First-principles data

crystal & space group & system & method & remark & result & lab value \\
\hline
CsGdHgSe3 & Cmcm, #63 & - & r2SCAN+D3 & - & unit-cell parameter a 4.274 Å; lattice parameter b 15.858 Å; cell length c 11.105 Å & a = 4.276, b = 15.877, c = 11.114 Å (153 K, diffraction, on the paper's own axes) \\
Bi2MnTe4 & R-3m, #166 & - & vdW-DF2, Reuss's bound, as under hydrostatic pressure & - & compression modulus 23 GPa & - \\
rocksalt BaSe & Fm-3m, #225 & - & RPBE & - & NAC-corrected ω_max at Γ 159 cm⁻¹; zone-center LO phonon frequency 159 cm⁻¹ & zone-centre LO phonon 156 cm⁻¹ \\
GdRh2Si2 & I4/mmm, #139 & - & PBEsol & - & unit-cell parameter a 4.023 Å; cell length c 9.967 Å & a = 4.042, c = 9.986 Å (ThCr2Si2-type tetragonal, powder X-ray diffraction) \\
double perovskite Sr2InNbO6 & P21/c, #14 & - & LDA & - & ε∞ 4.73 & - \\
wolframite NiWO4 & - & geometry optimized at the r²SCAN+U level & CAM-B3LYP & - & theoretical band gap 7.03 eV & optical gap 3.0 eV (from a Tauc plot that assumes an indirect gap, at room temperature, by optical absorption, on a platelet of compacted powder) \\
Cr5Ge3 & I4/mcm, #140 & - & PBEsol & - & net magnetic moment μ 0.00 μ_B/atom & - \\
RbCu2VS4 & Ama2, #40 & - & PBE0 & - & theoretical band gap 2.92 eV & band gap 1.45 eV (optical measurement) \\
B2 RuAl & Pm-3m, #221 & - & rev-vdW-DF2 & - & unit-cell parameter a 2.991 Å & a = 2.992 Å (diffraction) \\
Sr2CuO2Br2 & I4/mmm, #139 & structure optimized with r2SCAN+rVV10+U & HSE06 & on the structure from r²SCAN+U+rVV10, of the electrons alone, at long wavelengths & optical refractive index 1.99; birefringence δ 0.121 & - \\
AuCl3 & P21/c, #14 & - & r2SCAN & - & unit-cell parameter a 6.648 Å; lattice parameter b 11.153 Å; cell length c 6.561 Å; lattice parameter β 113.68 deg & a = 6.57, b = 11.04, c = 6.44 Å (X-ray cell quoted from Acta Cryst. 11, on the paper's own axes) \\
Rh & - & - & optB88-vdW & - & P-wave velocity 6.13 km s⁻¹; transverse sound velocity vt 3.49 km s⁻¹; Debye characteristic temperature 476 K & longitudinal speed of sound 6194 m/s, or 6.194 km/s (fcc), transverse speed of sound 3465 m/s, or 3.465 km/s (polycrystal, 293 K), Debye temperature 478 K (from the low-temperature heat capacity, on a sample of 99.98% purity) \\
TeCl4 & C2/c, #15 & - & BLYP & it relaxed far from the starting structure & ΔEf -0.62 eV/atom & formation enthalpy -77.2 kcal/mol (298 K) \\
rocksalt NbN & - & - & optB86b-vdW & - & unit-cell parameter a 4.405 Å & a = 4.37 Å (NaCl type) \\
V2GeC & P63/mmc, #194 & - & r2SCAN0 & - & volume 11.4 A^3/atom & - \\
Os & P63/mmc & - & optB86b-vdW & - & stiffness matrix element C33 851 GPa; stiffness matrix element C44 262 GPa; stiffness matrix element C66 263 GPa & C33 819.9 GPa (single crystal, 300 K), C44 259.2 GPa (single crystal, 300 K), C66 268 GPa (single crystal) \\
cubic perovskite KMnF3 & Pm-3m & - & B3LYP & - & theoretical band gap 5.17 eV & - \\
layered LiCoO2 & R-3m, #166 & - & r2SCAN+rVV10 & without LO-TO splitting & highest phonon wavenumber at q = 0 (without LO–TO splitting) 613 cm⁻¹ & highest zone-centre phonon 595 cm⁻¹ (rhombohedral layered, Raman spectroscopy) \\
P-phase NaNbO3 & Pbcm, #57 & - & PBEsol & - & volume 11.8 A^3/atom & volume 11.88 Å³/atom (diffraction) \\
Sc2Co & I4/mcm, #140 & - & PBEsol & - & volume 17.9 A^3/atom & volume 19.04 Å³/atom (diffraction) \\
calciotantite (CaTa4O11) & - & - & RPBE & - & low-frequency dielectric constant 57.0 & static permittivity 30 (in the basal plane, LCR meter) \\
L12 FePd3 & - & - & r2SCAN & - & binding energy per atom relative to free atoms 4.39 eV/atom & - \\
rutile-type ZnF2 & - & - & HSE06 & - & theoretical smallest direct gap 6.10 eV & band gap 7.0 eV \\
Be2SiO4 & R-3, #148 & - & r2SCAN+D3 & - & unit-cell parameter a 12.430 Å; cell length c 8.219 Å & a = 12.472, c = 8.252 Å (phenacite, 298 K, X-ray diffraction) \\
hausmannite (Mn3O4) & - & geometry optimized at the r²SCAN+U level & G0W0@r2SCAN+U with spin-orbit coupling & - & theoretical band gap 2.58 eV & - \\
K2EuSiSe5 & P21/c, #14 & - & PBEsol & - & unit-cell parameter a 11.571 Å; lattice parameter b 9.742 Å; cell length c 8.727 Å; lattice parameter β 90.41 deg & - \\
alpha-SrTa2O6 & - & at the r2SCAN geometry & G0W0@PBE & - & theoretical band gap 5.08 eV & band gap 4.4 eV (orthorhombic) \\
eitelite Na2Mg(CO3)2 & - & - & rVV10 & - & volume 10.6 A^3/atom & volume 10.54 Å³/atom (diffraction) \\
kesterite-type Cu2ZnGeSe4 & - & at the r2SCAN geometry & r2SCANh & - & theoretical band gap 0.91 eV & band gap 1.38 eV (powder, diffuse reflectance) \\
B1 CaS & - & - & B3LYP & - & NAC-corrected ω_max at Γ 342 cm⁻¹; zone-center LO phonon frequency 342 cm⁻¹ & zone-centre LO phonon 342 cm⁻¹ \\
Na2CdGe2Se6 & Cc, #9 & - & AM05 & - & volume 28.3 A^3/atom & volume 27.11 Å³/atom (296 K, diffraction) \\
β-Na2S2 & - & - & rVV10 & - & unit-cell parameter a 4.462 Å; cell length c 10.161 Å & a = 4.494, c = 10.228 Å (X-ray rotation and powder photographs) \\